Computed values

1. antifluorite Mg2Pb(110) surface, 19.6 Å thick layer: LDA (VWN) computed band gap 0.00 eV
2. CuIrO3 (R-3c): WC (remark: doubtful: it includes the strain energy of another functional's geometry) formation energy -0.61 eV/atom
3. AgNi2Sn (Fm-3m): PBE density of states within about 0.4 eV of the Fermi level 0.597 states/eV per atom
4. GeSi2N4 (Imma), neutral N vacancy (next to 1 Ge and 3 Si), 28-atom cell: PBEsol mean outward shift of the defect site's first shell of neighbours 0.017 Å, largest shift of a host atom 0.124 Å
5. AuCuAl4 (Cmme): r2SCAN volume 15.9 Å³/atom
6. AsGaInP(11-20) surface (R3m), 8.3 Å thick layer: PBE mean distance to the nearest neighbour 2.440 Å, distance between the film's outermost nuclei 6.804 Å, shortest distance between two atoms 2.345 Å
7. Fe2Co2Ni (C2/m): MEAM (force field) volume 11.5 Å³/atom
8. MgO2Zn(010) surface (Cmmm), 3.9 Å thick layer: r2SCAN mean distance to the nearest neighbour 1.902 Å, distance between the film's outermost nuclei 2.712 Å, shortest distance between two atoms 1.888 Å
9. Bi2BrI5 (Cm): PBE+D3(BJ) formation energy -0.83 eV/atom
10. O4SiTi(100) surface (Cmmm), 12.5 Å thick layer: PBEsol electron affinity 6.34 eV
11. HfOs (R-3m), V_Hf⁰ defect, Hf-rich chemical potentials, 32 atoms per supercell, biaxial ε∥ = +2% in (111): PET-OMat-S (machine-learned potential) formation energy 5.19 eV
12. SnPbSi4Ge6 (C222): PBEsol (remark: doubtful: it includes the strain energy of another functional's geometry) formation energy 0.12 eV/atom
13. NbS2 (P63mc), sheet, 4 layers: r2SCAN density of states within about 0.2 eV of the Fermi level 0.549 states/eV per atom
14. GaInSeTe (R3m), I_Te defect, on 1 of 7 sublattice sites: MACE-MPA-0 (machine-learned potential) (remark: doubtful: it includes the strain energy of another functional's geometry) substitution energy -0.11 eV
15. GeSiO4 (I41md), (110) surface, 8.6 Å film: PBEsol mean distance to the nearest neighbour 1.768 Å, distance between the film's outermost nuclei 8.367 Å, shortest distance between two atoms 1.704 Å
16. AlF4K (I-4m2): PBE volume 16.8 Å³/atom; vs measured: AlF4K (P4/mbm): volume 13.05 Å³/atom (diffraction)